How well do first-principles methods describe NpFe4Al8 (I4/mmm)?

Band gap
- calculated, DFT-r2SCAN: 0.00 eV
- expt.: 0 eV (a metal, no gap)